[DFT (r2SCAN)] Ti2V2GeSi [P4mm, #99]: atomic volume = 15 Å³ per atom
[DFT (r2SCAN)] Ti5Ni7 intermetallic [P-3m1, #164]: atomic volume = 13 Å³ per atom
[DFT (r2SCAN)] Y3Co2Cu intermetallic [P4/mmm, #123]: atomic volume = 20 Å³ per atom
[DFT (r2SCAN)] manganese zinc hydride MnZn2H5 [Imm2, #44]: atomic volume = 8 Å³ per atom
[DFT (r2SCAN)] Ba2Sc2Mg15 intermetallic [R-3m, #166]: atomic volume = 27 Å³ per atom
[DFT (r2SCAN)] SrMg2In9 [P4/mmm]: atomic volume = 26 Å³ per atom
[DFT (r2SCAN)] YIrAs [P-62m]: atomic volume = 18 Å³ per atom
[r2SCAN+rVV10] lithium vanadium sulfide Li3VS4 [P-43m, #215]: atomic volume = 25 Å³ per atom
[DFT (r2SCAN)] magnesium iridium zinc silicide MgIrZnSi [P-3m1, #164]: atomic volume = 16 Å³ per atom
[DFT (r2SCAN)] MoFe14Al [Cmmm]: atomic volume = 12 Å³ per atom
[r2SCAN+rVV10] potassium actinium uranium telluride K3AcU2Te6 [C2/m, #12]: atomic volume = 38 Å³ per atom
[DFT (r2SCAN)] potassium cadmium palladium fluoride KCdPdF6 [Imma, #74]: atomic volume = 15 Å³ per atom
[DFT (r2SCAN)] Li6Rh2O7 [P-1]: atomic volume = 9 Å³ per atom
[DFT (r2SCAN)] YNiZn2 intermetallic [Cmcm, #63]: atomic volume = 17 Å³ per atom
[r2SCAN+rVV10] thallium indium aluminum chloride TlInAl2Cl8 [R-3, #148]: atomic volume = 28 Å³ per atom
[r2SCAN+U] LiCo2P3O10 [P2_1/m, #11]: atomic volume = 11 Å³ per atom; vs expt.: volume = 11.24 Å³/atom (298 K, diffraction)
[DFT (r2SCAN)] Sc3Hf2Zr [P21/m]: atomic volume = 23 Å³ per atom
[DFT (r2SCAN)] sodium cerium iridium hydride NaCeIrH6 [F-43m, #216]: atomic volume = 11 Å³ per atom
[DFT (r2SCAN)] zirconium gold gallium carbide Zr4AuGaC2 [P-6m2, #187]: atomic volume = 17 Å³ per atom
[DFT (r2SCAN)] Au2InGa2 intermetallic [P6_3/mmc, #194]: atomic volume = 20 Å³ per atom
[DFT (r2SCAN)] La12Rh6Sn [Im-3]: atomic volume = 29 Å³ per atom
[r2SCAN+rVV10] silver tantalum sulfide AgTaS3 [P2_1/m, #11]: atomic volume = 19 Å³ per atom; vs expt.: AgTaS3 (Cmc21): volume = 18.39 Å³/atom (diffraction)
[DFT (r2SCAN)] La2ZrCo9 intermetallic [R-3m, #166]: atomic volume = 15 Å³ per atom
[DFT (r2SCAN)] NiAuSn2 [Pmmn]: atomic volume = 20 Å³ per atom
[DFT (r2SCAN)] barium strontium niobium oxide BaSr3Nb4O12 [P4/mmm, #123]: atomic volume = 13 Å³ per atom
[r2SCAN+U+rVV10] rubidium copper thorium chloride RbCu2ThCl8 [P-1, #2]: atomic volume = 27 Å³ per atom
[r2SCAN+rVV10] KBaUS4 [I4mm]: atomic volume = 30 Å³ per atom
[DFT (r2SCAN)] Rb2Cu3MgF12 [R-3m]: atomic volume = 14 Å³ per atom
[DFT (r2SCAN)] chromium aluminum silicide Cr4AlSi [P4/mmm, #123]: atomic volume = 13 Å³ per atom
[r2SCAN+rVV10] bismuth tin chloride BiSn2Cl7 [C2/c, #15]: atomic volume = 28 Å³ per atom
[DFT (r2SCAN)] barium magnesium rhenium nitride Ba2MgReN4 [P2_1/m, #11]: atomic volume = 17 Å³ per atom
[DFT (r2SCAN)] Cr2Pd4Au3 intermetallic [C2/m, #12]: atomic volume = 16 Å³ per atom